DFT results

We ran SevenNet-l3i5 (machine-learned potential) on InGa2AlO6 (space group Cm) (-0.8% biaxial strain in the (001) plane) and found that its volume per atom is 11.5 Å³/atom.
When η-Cu2In is calculated with optB86b-vdW, the volume per atom is 15.1 Å³/atom.
When Bi (space group I41/amd) is calculated with DFT (r2SCAN), the calculated band gap is 0.00 eV. Experimentally, Bi (phase not stated) has a band gap of 0.8 eV (monolayer, planar honeycomb bonded to SiC(0001), topologically nontrivial gap).
When an isolated sheet of Mo2SeS3 (-1.2% uniaxial strain along a shortest lattice vector) is calculated with GLLB-SC, the directionally averaged hole effective mass (harmonic mean) is 0.599 m_0.
When Y3InC (space group #221) (-1.2% biaxial strain in the (110) plane) is calculated with DFT-PBEsol, the frequency of the lowest Γ-point optical mode (negative values denote imaginary frequencies) is 97.05 cm^-1.
We ran PET-OMAD-S (machine-learned potential) on Hf2Rh (space group #140) and found that its c11 is 169.9 GPa, its c12 is 135.2 GPa, its c13 is 92.53 GPa, its c33 is 147.9 GPa and its c44 is 12.22 GPa.
We ran DFT-PBE on CsCl-type ZrCu and found that its volume per atom is 17.4 Å³/atom.
When InGaSeTe (space group P63mc) is calculated with r2SCAN+D3(BJ), the length of lattice vector a is 4.032 Å, the c is 17.04 Å, the calculated density is 5.415 g/cm³ and the average nearest-neighbour interatomic distance is 2.623 Å.
When BaSrTi2O6 (BST50) (space group #123) (P4/mmm order with 67% unlike pairs) is calculated with DFT-PBE (remark: doubtful: the cells may differ in a second way, such as a distortion that only some of them made, so their differences needn't come from the stated change), the ΔE relative to the I4mm configuration is 2.194 meV atom⁻¹.
We ran SevenNet-0 (machine-learned potential) on HfGeO4 (hafnium germanate) (space group #113) and found that its volume per atom is 11.2 Å³/atom. As measured, HfGeO4 (I41/a) has a volume of 10.34 Å³/atom (diffraction).
We ran GFN1-xTB (tight binding) on Ga3AlN4 (space group #156) and found that its volume per atom is 12.8 Å³/atom.
When Ba2HfRuO6 (space group #225) (+1.5% uniaxial strain along [001]) is calculated with MACE-MPA-0 (machine-learned potential), the strain-induced change in total energy is 2.188 meV atom⁻¹ and the longitudinal stress in uniaxial tension (+) or compression (−) is 3.260 GPa.
When LiScFe2O4 (space group #123) (at 8 GPa) is calculated with DFT (r2SCAN), the total magnetic moment per atom is 0.80 μB per atom.
We ran PET-MAD-S 1.6+D3(BJ) (machine-learned potential) on rock-salt AgBr (space group Fm-3m) (-1% biaxial strain in the (111) plane) and found that its strain-induced change in total energy is 0.185 meV atom⁻¹ and its average in-plane stress (tensile positive) is -0.175 GPa.
When cubic perovskite strontium stannate (+1% uniaxial strain along [111]) is calculated with DFT-PBE, the strain-induced change in total energy is 0.792 meV atom⁻¹ and the longitudinal stress in uniaxial tension (+) or compression (−) is 1.989 GPa.
We ran DFT-PBEsol on Sr2HfTiO6 (space group #87) (+2% biaxial strain in the (110) plane) and found that its volume per atom is 13.0 Å³/atom.
When SrGa2 (strontium digallide) (space group #191) is calculated with DFT (LDA), the near-Fermi-level density of states (DOS, window half-width ≈ 0.2 eV) is 0.430 states/eV per atom, the Fermi velocity averaged over the Fermi surface is 5.625 10⁵ m/s, the G_VRH is 36.44 GPa, the polycrystalline Young's modulus (Hill) is 88.21 GPa, the c11 is 124.7 GPa and the c12 is 33.06 GPa.
When Cu3Mg2CdSb4 (space group P-42m) (at 6 GPa) is calculated with DFT-PBEsol, the near-Fermi-level density of states (DOS, window half-width ≈ 0.2 eV) is 0.344 states/eV per atom.
We ran PET-OMAD-S (machine-learned potential) on Y6InAlN8 (space group #12) (remark: without LO-TO splitting) and found that its highest phonon wavenumber at q = 0 (without LO–TO splitting) is 603 cm^-1.
We ran SevenNet-l3i5+D3(BJ) (machine-learned potential) on alpha-cristobalite SiO2 (space group P41212) and found that its ΔEf is -2.81 eV per atom. Experimentally, SiO2 (P41212) has a formation enthalpy of -908.35 kJ/mol (low cristobalite, 298.15 K).
When sphalerite (zinc sulphide) is calculated with PET-OMat-S (machine-learned potential), the relative energy vs. the R3m polymorph is -0.93 meV atom⁻¹.
When cubic lead hafnate is calculated with DFT-PBEsol, the νH is 0.281, the aggregate compressional wave velocity VP is 5.417 km/s, the speed of sound (shear waves, polycrystal) is 2.988 km/s and the Debye temperature from elastic constants is 412.7 K.
When HfZrO4 (HZO) (space group #4) (-1.2% biaxial strain in the (001) plane) is calculated with DFT-PBEsol, the volume per atom is 10.9 Å³/atom.
We ran SCAN on Ni3In3Sn2 (space group #6) (remark: doubtful: it includes the strain energy of another functional's geometry) and found that its ΔEf is -0.03 eV per atom.
When Hf2Ti2MoN5 (space group #107) is calculated with PET-OMat-S (machine-learned potential), the volume per atom is 10.7 Å³/atom.
When AlNbO4 (aluminium niobate) (space group #30) is calculated with DFT-PBE, the frequency of the lowest Γ-point optical mode (negative values denote imaginary frequencies) is 140.6 cm^-1.
When CoPtNi2 (space group P2/m) is calculated with SevenNet-0 (machine-learned potential), the volume per atom is 12.3 Å³/atom.
When SnGe (space group #187) is calculated with DFT-PBEsol, the near-Fermi-level density of states (DOS, window half-width ≈ 0.2 eV) is 0.052 states/eV per atom.
We ran PBE+U on filled skutterudite GdFe4P12 and found that its volume per atom is 13.9 Å³/atom. Experimentally, it has a volume of 13.93 Å³/atom (diffraction).
When Al3PAs2 (space group #119) (+1.2% uniaxial strain along [001]) is calculated with DFT-PBE (remark: without LO-TO splitting), the highest phonon wavenumber at q = 0 (without LO–TO splitting) is 416 cm^-1.
We ran DFT-PBE on CoPtNi2Si4 (space group Pm) (-0.8% uniaxial strain along [100]) and found that its longest Pt bond length in the first coordination shell is 2.828 Å and its mean transverse strain ε_trans is 0.290 %.
We ran PET-OMAD-S+D3(BJ) (machine-learned potential) on CsPbI3 (space group Pm-3m) (on the lattice of CsPbBr3) and found that its G_VRH is 14.20 GPa, its polycrystalline Young's modulus (Hill) is 38.22 GPa, its c11 is 106.2 GPa, its c12 is 8.98 GPa, its c44 is 4.11 GPa and its νH is 0.346.